First-principles data

At the r²SCAN+rVV10 shifted to the HSE06 gap level, TlAgPu2Br8 (space group P2/m, #10) shows a photon energy hν at the 1 per micron onset of direct absorption of 3.04 eV, a calculated absorption edge offset above Eg of 0.18 eV, a photon energy hν at the 10 per micron onset of direct absorption of 5.18 eV, a direct absorption coefficient at 589 nm of 0.00 per μm and an ideal PCE at 0.5 μm absorber thickness (direct transitions only) of 3.3 %. At the r2SCAN level, AgNpO2(SeO3) (space group P-1, #2) shows a volume per atom of 14.9 Å3/atom. In the lab, AgNpO2(SeO3) (P-1) shows a volume of 14.67 Å³/atom (193 K, diffraction). According to r²SCAN+rVV10, RbTlSe4 (space group Cm, #8) has a DOS at the Fermi level (SOC included) of 0.08 per eV per atom. According to r2SCAN, Zr6Rh2N (space group C2/m, #12) has an avg. Bader vol. (Zr) of 17.4 Å³, an avg. Bader vol. (Rh) of 26.2 Å³ and an avg. Bader vol. (N) of 12.5 Å³. At the r2SCAN level, Li2ZrS3 (space group C2/m, #12) shows a nearest-neighbour bond length d(Zr–S) of 2.56 Å and a nearest-neighbour bond length d(Li–S) of 2.58 Å. At the r2SCAN level, SrLa4In5 (space group P4/mmm, #123) shows an elastic constant C11 of 57.2 GPa, an elastic constant C12 of 39.9 GPa, an elastic constant C13 of 39.6 GPa, an elastic constant C33 of 58.0 GPa, an elastic constant C44 of 35.3 GPa and an elastic constant C66 of 38.8 GPa. According to r2SCAN, Ba4LaTiNb3O15 (space group P3m1) has a basal-plane hole effective mass of 3.6 mₑ and a hole effective mass along the c axis of 8.0 mₑ. According to r²SCAN+rVV10, Na3Ag5Br8 (space group R-3m, #166) has an average Bader charge of Na of 0.87 e, an average Bader charge of Ag of 0.53 e and an average Bader charge of Br of -0.66 e. At the r²SCAN+rVV10 level, Ta2PtS7 (space group C2/m, #12) shows an elastic constant C44 of 52.0 GPa, an elastic constant C55 of 19.2 GPa, an elastic constant C66 of 11.6 GPa, an elastic constant C15 of 1.1 GPa, an elastic constant C25 of -1.3 GPa and an elastic constant C35 of -17.8 GPa. At the r2SCAN level, CsRb(ClO3)2 (space group C2/c, #15) shows a DOS effective mass md* of the conduction band of 9.7 mₑ, a conduction band effective density of states Nc at room temperature of 7.6e+20 cm^-3, an energy separation between the two lowest conduction bands of 0.00 eV, a hole effective mass mp* of 13 mₑ, a hole density-of-states effective mass of 11 mₑ and an effective density of states at the valence band edge at room temperature of 9.8e+20 cm^-3. At the r2SCAN level, WIr3Ga2 (space group P4/mmm, #123) shows an ε″ (interband, 0.5 eV) of 46, an ε″ (interband, 0.75 eV) of 34, an ε″ (interband, 1 eV) of 30, an ε″ (interband, 1.25 eV) of 29, an ε″ (interband, 1.5 eV) of 29 and an ε″ (interband, 2 eV) of 22. According to r2SCAN, Sr5Au2In (space group I4/mcm, #140) has a smallest gold–gold separation d_min of 2.98 Å, a nearest-neighbour bond length d(Sr–Au) of 3.29 Å and a nearest-neighbour bond length d(Sr–In) of 3.60 Å. At the r2SCAN level, Ti2Ge3 (space group Cmce) shows an average imaginary part of the interband relative permittivity (800–2500 nm) of 45. At the r2SCAN level, W3Mo (space group Fm-3m) shows a DOS at the Fermi level (SOC included) of 0.45 per eV per atom. At the r2SCAN level, Li2CuP2O7 (space group C2/c, #15) shows an incompressibility of 53 GPa. According to r²SCAN+U, CaNiPd3O8 (space group R-3m, #166) has an electron effective mass in the ab plane of 1.5 mₑ and an effective electron mass in the c direction of 3.2 mₑ.